Calculated properties

HSE06 gives SrCa4O5 (R-3m) a computed direct band gap of 5.40 eV.

RPBE gives the (130) face of Ti3InO (Cmcm) a RPBE adsorption energy of CO of -2.42 eV.

Experimentally, FeO (Fm-3m) has an ordered moment of 4.03 μB (for Fe, for the composition Fe₀.₉₉O, at 8 K, by neutron diffraction, on a powder). r2SCAN+U gives FeO (Immm) (remark: the magnetic order is undecided) a maximum local moment m_max of 3.45 μB and a magnetisation μ0M of 0.00 T.

r2SCAN predicts that the (100) face of CuAlSnSe4 (I-4) has an E_surf of 0.5 J/m2.

the study of a defect in HSE06 (with r2SCAN's lattice and size correction) predicts that As on Ge's site in Ca4ZrTi3Ge4O20 (P-1) has a HSE06 acceptor ionisation energy of the defect, measured from the top of the valence band of 3.75 eV, a deepest defect level from the nearest band edge (HSE06) of 0.93 eV and a HSE06 arsenic donor ionization energy of 0.93 eV.

r2SCAN+rVV10, against HSE06's band edges gives Y on Sn's site in 4H-SnS2 (P63mc) a depth of the donor charge transition level from the CBM of 1.40 eV, an acceptor ionization energy ΔEA from the valence band edge of 0.75 eV, a deepest defect level measured from the nearest band edge of 0.75 eV, a peak emission energy Eem of the defect of 1.05 eV and a classical energy barrier to non-radiative capture at the defect of 0.52 eV.

r2SCAN predicts that ScAsTe (Pnma) has a shear modulus of 47 GPa and an E of 117 GPa.

r2SCAN predicts that TaPt8 (I4/mmm) has a shear modulus of 89 GPa and an E of 241 GPa.

r2SCAN+rVV10 gives ZrMoO4 (I41/amd) a maximum local moment m_max of 1.24 μB, a magnetisation μ0M of 0.00 T and an energy of the lowest non-ferromagnetic order relative to the ferromagnetic state of -4 meV per magnetic atom.

HSE06 predicts that Zn2SnGeSb4 (I-4) has a computed direct band gap of 0.47 eV, a computed band-gap energy (incl. SOC) of 0.23 eV, a ρ_calc of 5.57 g/cm³ and a signed distance to the hull of all other phases (positive above) of 15 meV/atom.

HSE06 gives BaCN2 (I4/mcm) a computed VBM–CBM gap of 3.8 eV.

RPBE predicts that YCu4Si2 (Cmmm) has a RPBE adsorption energy of H of -0.22 eV.

r2SCAN predicts that Ti3W13 (Amm2) has a formation energy of -0.1 eV per atom.

r2SCAN gives Lu8CuGe3O20 (P1) (remark: the magnetic order is undecided) a maximum local moment m_max of 1.02 μB, a magnetisation μ0M of 0.08 T and an energy of the lowest non-ferromagnetic order relative to the ferromagnetic state of -1 meV per magnetic atom.

r2SCAN gives the (112) face of Ti2Ni3Rh3 (Pmmm) a r²SCAN adsorption energy of O of -1.29 eV, a r²SCAN adsorption energy of N of -0.86 eV and an E_ads(N) − E_ads(O) (r2SCAN) of 0.432 eV.

r2SCAN predicts that Mo3Mn3B4 (Amm2) has a shear modulus of 184 GPa and an E of 443 GPa.